Benchmark for C5H5BBrNO2 (P21/c)

Volume
- calculated, r²SCAN+rVV10: 11 Å³/atom
- experiment: 11.87 Å³/atom (293 K, diffraction)
- experiment: 11.58 Å³/atom (120 K, diffraction)